Simulation summary

Within r²SCAN+U, cobalt niobium fluoride (CoNbF$_{6}$) [P$\bar{1}$] (remark: the magnetic order is undecided) is found to have a maximum on-site magnetic moment of 2.63 μ_B, a saturation magnetisation μ_0M_s of 0.00 T and an energy of the lowest non-ferromagnetic order relative to the ferromagnetic state of -1 meV per magnetic atom.
MnO2 [Fd-3m] was studied in r²SCAN+U, where its maximum on-site magnetic moment equals 2.70 μ_B and its energy of the lowest non-ferromagnetic order relative to the ferromagnetic state equals 5 meV per magnetic atom. Experimentally, MnO2 (rutile, P42/mnm) has an ordered moment of 2.34 μB (for Mn, neutron scattering).